Computed values

Formula, Space group, Theory, Remark, Result, experiment
Pt2Pb3Se2Te3, R3m, r²SCAN, without LO-TO splitting, highest Γ-point phonon frequency 151 cm⁻¹, -
Pd-Ga compound PdGa, Pm-3m, optB88-vdW, -, average volume per atom 15 Å³ per atom, "PdGa (P213): volume 14.68 Å³/atom (295 K, diffraction)"